formula; space group; functional; total magnetic moment per atom [μB per atom]; observed
Mn2SiGe; P21, #4; GGA-PBE; 0.50; MnSi0.5Ge0.5 (alloy, B20 cubic chiral, P213): saturation moment per atom = 0.5 μB (high-field magnetization)
K2ReI6; Fm-3m; GGA-PBE; 0.33; -